Simulation summary

Task: estimate the SevenNet-l3i5 (machine-learned potential) result for CaCuO<sub>2</sub> in #65.
Answer: volume 12.1 Å³/atom

Q: What does DFT-PBEsol give for Sc<sub>4</sub>SeTe<sub>2</sub> in #166 (under biaxial strain of -0.5% in the (11-20) plane)?
A: The volume is 23.4 Å³/atom.

Q: What does MACE-MPA-0 (machine-learned potential) give for Ba2LuWO6 in P4/mmm?
A: The volume is 15.2 Å³/atom.

Task: estimate the PET-OMAD-S (machine-learned potential) result for MnP-type PdGe in #62 (pressure: 2.5 GPa).
Answer: volume 15.5 Å³/atom
As measured, PdGe (Pnma) at ambient pressure has a volume of 15.75 Å³/atom (diffraction).